How well do first-principles methods describe Nd2Re3Si5 (P4/mnc)?

### Volume
| source | value | notes |
|---|---|---|
| r2SCAN | 17.27 Å³/atom | calculated |
| experiment | 17.10 Å³/atom | diffraction |